Simulation summary

cubic scandium nitride
functional: LAK
remark: without LO-TO splitting
top zone-centre optical mode: 314 1/cm
experimental value: ScN (Fm-3m): highest zone-centre phonon 340.7 cm⁻¹ (film, spectroscopic ellipsometry)

Ba2SrZr3O9 in P4/mmm
functional: PBE
remark: without LO-TO splitting
top zone-centre optical mode: 740 1/cm

3C-aluminum nitride
functional: BLYP
remark: without LO-TO splitting
top zone-centre optical mode: 617 1/cm
experimental value: AlN (F-43m): highest zone-centre phonon 646 cm⁻¹ (film, infrared spectroscopic ellipsometry)

HfSi4C5 in I-4
functional: GFN1-xTB (tight binding)
remark: without LO-TO splitting
top zone-centre optical mode: 723 1/cm

HfZrW2Nb2 in #44
functional: SevenNet-0 (machine-learned potential)
remark: without LO-TO splitting
top zone-centre optical mode: 156 1/cm

Ti3CN2 in #164
functional: LDA
remark: without LO-TO splitting
top zone-centre optical mode: 679 1/cm

TiSiS2 in #25
functional: PBE+D3(BJ)
remark: without LO-TO splitting
top zone-centre optical mode: 327 1/cm

cubic vanadium carbide
functional: PBEsol
remark: without LO-TO splitting
top zone-centre optical mode: 573 1/cm

Al4SbP3 in P-43m, -1% uniaxial strain along [001]
functional: AM05
remark: without LO-TO splitting
top zone-centre optical mode: 405 1/cm

LaLuO3 in P3m1, +2.4% biaxial strain in the (0001) plane
functional: PBE
remark: without LO-TO splitting
top zone-centre optical mode: 517 1/cm

FeIr3 in #221
functional: PET-OMat-S (machine-learned potential)
remark: not the ground state; without LO-TO splitting
top zone-centre optical mode: 165 1/cm

SnSiO4 in #65, +2.4% biaxial strain in the (001) plane
functional: PBE
remark: without LO-TO splitting
top zone-centre optical mode: 762 1/cm

B2NAs in #187
functional: rev-vdW-DF2
remark: without LO-TO splitting
top zone-centre optical mode: 1188 1/cm

rock-salt gallium arsenide in #225
functional: LDA
remark: without LO-TO splitting
top zone-centre optical mode: 128 1/cm
experimental value: GaAs (F-43m): highest zone-centre phonon 268.2 cm⁻¹ (far-infrared ellipsometry)

NbNiAl2 in #119, +3% biaxial strain in the (001) plane, other dimensions held
functional: PBE
remark: without LO-TO splitting
top zone-centre optical mode: 328 1/cm

Zn2SeTe in #160
functional: PET-MAD-S 1.6 (machine-learned potential)
remark: without LO-TO splitting
top zone-centre optical mode: 208 1/cm

indium monosulfide (InS) in #187
functional: r2SCAN+rVV10
remark: without LO-TO splitting
top zone-centre optical mode: 297 1/cm
experimental value: InS (Pnnm): highest zone-centre phonon 317.6 cm⁻¹ (single crystal, 300 K, Raman scattering)

InAl2AsSb2 in #156
functional: PBE
remark: without LO-TO splitting
top zone-centre optical mode: 316 1/cm

lithium aluminum disulfide (LiAlS2) in #156
functional: SevenNet-l3i5 (machine-learned potential)
remark: without LO-TO splitting
top zone-centre optical mode: 578 1/cm

Hf5SiN8 in #82
functional: PET-MAD-S 1.6 (machine-learned potential)
remark: without LO-TO splitting
top zone-centre optical mode: 807 1/cm

InAlO3 in R-3c
functional: PBEsol
remark: without LO-TO splitting
top zone-centre optical mode: 700 1/cm

YScAlN3 in #156, +1.5% biaxial strain in the (0001) plane
functional: PBEsol
remark: without LO-TO splitting
top zone-centre optical mode: 642 1/cm

YCl3, sheet
functional: PBEsol
remark: without LO-TO splitting
top zone-centre optical mode: 310 1/cm

SrAl2Si2 in #164
functional: PBEsol
remark: without LO-TO splitting
top zone-centre optical mode: 368 1/cm

Cs2Zn3ZrF12 in #166
functional: PET-OMat-S (machine-learned potential)
remark: without LO-TO splitting
top zone-centre optical mode: 568 1/cm

SrCa2F6 in #164, -2.4% biaxial strain in the (0001) plane
functional: PBEsol
remark: without LO-TO splitting
top zone-centre optical mode: 391 1/cm

molybdenum disulfide (MoS2), two-dimensional structure
functional: LDA
remark: without LO-TO splitting
top zone-centre optical mode: 478 1/cm

NbMoS4 in P-6m2, +3% biaxial strain in the (0001) plane
functional: LDA
remark: without LO-TO splitting
top zone-centre optical mode: 423 1/cm

4H-silver in #194
functional: EAM (force field)
remark: without LO-TO splitting
top zone-centre optical mode: 166 1/cm

Zn4GeSiO8 in #156
functional: PBEsol
remark: without LO-TO splitting
top zone-centre optical mode: 887 1/cm

cubic ceria, +2% biaxial strain in the (111) plane, other dimensions held
functional: PBEsol
remark: without LO-TO splitting
top zone-centre optical mode: 409 1/cm
experimental value: unstrained CeO2 (cubic fluorite, Fm-3m): highest zone-centre phonon 462 cm⁻¹ (powder, Raman spectroscopy)

Li2LuInO4 in #119, on the lattice of Li2ScInO4
functional: r2SCAN
remark: without LO-TO splitting
top zone-centre optical mode: 613 1/cm